Simulation summary

r²SCAN gives the (110) surface of Fe5Co4Pd (space group P4/m) (9.0 Å film) a surface formation energy of 2.74 J m-2.
rev-vdW-DF2 predicts that an isolated sheet of platinum(IV) selenide (space group R-3m, #166) (3 layers) has an IP of 5.37 eV.
Measurements on CaTiN2 (Pmmn) find a volume of 13.41 Å³/atom (293 K, diffraction). r²SCAN predicts that CaTiN₂ (space group Pmmn, #59) has a volume of 13.4 Å3/atom.
HSE06 predicts that In₅Sb₂PS₃ (space group Pmm2, #25) has a median photon energy of the optical transitions of 4.829 eV and a mixing enthalpy with respect to Pmm2 In₅Sb₃S₃ and Pmm2 In₅P₃S₃ of 16.02 meV per atom.